Computed values

MgAlH5 in C2221; DFT-HSE06; calculated Eg^dir 4.61 eV; density 1.51 g/cm^3; energy relative to the most stable decomposition products 9 meV per atom
wurtzite-derived MgGeN2; DFT-HSE06; calculated Eg^dir 4.14 eV [experiment: MgGeN2 (Pna21): band gap = 4.28 eV (film, optical transmittance)]
LuYO3 in P63/mmc; DFT-HSE06; calculated Eg^dir 4.81 eV
La3Ga5O12 in Ia-3d; DFT-HSE06; calculated Eg^dir 4.77 eV
CdZnSi2As4 in I-4; DFT-HSE06; calculated Eg^dir 1.69 eV; calculated fundamental gap including spin–orbit effects 1.62 eV
BaMg2S3 in Immm; DFT-HSE06; calculated Eg^dir 3.35 eV; calculated fundamental gap including spin–orbit effects 2.93 eV
olivine-type Mg2SiS4; DFT-HSE06; calculated Eg^dir 4.03 eV; density 2.43 g/cm^3; energy relative to the most stable decomposition products -30 meV per atom
CaGeO3 in C2/c; DFT-HSE06; calculated Eg^dir 5.18 eV
Bi4TeS5 in Cm; DFT-HSE06; calculated Eg^dir 1.02 eV
ordered CdSnSb1.5P0.5 in C2; DFT-HSE06; calculated Eg^dir 0.30 eV; calculated fundamental gap including spin–orbit effects 0.16 eV; density 5.53 g/cm^3; energy relative to the most stable decomposition products 19 meV per atom
IrSe2 in Pnma; DFT-HSE06; calculated Eg^dir 1.01 eV
PbGeS2 in P21/c; HSE06+D3; calculated Eg^dir 2.15 eV; density 6.09 g/cm^3; energy relative to the most stable decomposition products 26 meV per atom